Calculated properties

In2CdSe4 (space group P-42m) | r2SCAN | refractive indices for light polarised (across c): 2.595 | refractive indices for light polarised (along c): 2.569
rhombohedral Ge4Sb2Te7 | r²SCAN+rVV10 (remark: has imaginary modes; may be too low, without LO-TO splitting) | highest phonon frequency: 175 cm-1
BiTa3(PO4)6 (space group R3) | r2SCAN (remark: signs depend on the cell's orientation) | electrons' part of the Pockels coefficient (r33): 0.41 pm/V | electrons' part of the Pockels coefficient (r11): 0.27 pm/V | electrons' part of the Pockels coefficient (r13): -0.16 pm/V | electrons' part of the Pockels coefficient (r41): 0.00 pm/V | electrons' part of the Pockels coefficient (r51): -0.17 pm/V | electrons' part of the Pockels coefficient (r22): -0.17 pm/V
SnAgF5 (space group C2/c), holes | r²SCAN + SOC (remark: The holes are so heavy that they may hop rather than move in bands, which the calculation assumes) | Seebeck coefficient at 900 K (doping 1e+18 per cm³): 876 μV/K | Seebeck coefficient at 900 K (doping 1e+19 per cm³): 683 μV/K | Seebeck coefficient at 900 K (doping 1e+20 per cm³): 484 μV/K | Seebeck coefficient at 900 K (doping 1e+21 per cm³): 285 μV/K
IrCaO3 (space group Pnma) | r2SCAN | volume: 11.4 Å³ per atom; vs expt.: IrCaO3 (Cmcm): volume = 11.31 Å³/atom (293 K, diffraction)
PdBiSbO6 (space group P-31c), T/K = 300 | r2SCAN | cubic forces at classical thermal displacements percent of harmonic: 14 | four phonon percent of heat carrying phonons scattering: 7 | tunnelling percent of conductivity: 5
BiYCa2O6 (space group R3) | r2SCAN (remark: signs depend on the cell's orientation) | piezoelectric strain coefficient (d11): -0.2 pC/N | piezoelectric strain coefficient (d14): 0.4 pC/N | piezoelectric strain coefficient (d15): 5.3 pC/N | piezoelectric strain coefficient (d22): 0.3 pC/N | piezoelectric strain coefficient (d31): -2.0 pC/N | piezoelectric strain coefficient (d33): 7.0 pC/N
BiGaPt2Zr2 (space group I-42d) | r2SCAN | rms displacement at 298 K (Bi, c): 0.069 Å | rms displacement at 298 K (Bi, perpendicular to c): 0.067 Å
CaSnB2O6 (space group R-3), conduction electrons | HSE06 + SOC | highest power factor over relaxation time (300 K): 3.7 ×10¹⁰ W/(m K² s) | highest power factor over relaxation time (600 K): 11 ×10¹⁰ W/(m K² s) | highest power factor over relaxation time (900 K): 20 ×10¹⁰ W/(m K² s)
RhF4 (space group Fdd2) | r2SCAN | mean phonon frequency (Rh): 263 cm-1 | mean phonon frequency (F): 335 cm-1
RbZnBe3F9 (space group P-6c2), holes | HSE06 + SOC (remark: The holes are so heavy that they may hop rather than move in bands, which the calculation assumes) | Seebeck coefficient at 900 K (doping 1e+18 per cm³): 853 μV/K | Seebeck coefficient at 900 K (doping 1e+19 per cm³): 654 μV/K | Seebeck coefficient at 900 K (doping 1e+20 per cm³): 456 μV/K | Seebeck coefficient at 900 K (doping 1e+21 per cm³): 255 μV/K
Ir2Ba5O9 (space group P321), T/K = 300 | r2SCAN | lattice thermal conductivity within one 100 nm grain (a): 1.1 W/(m K) | lattice thermal conductivity within one 100 nm grain (b): 1.1 W/(m K) | lattice thermal conductivity within one 100 nm grain (c): 1.9 W/(m K)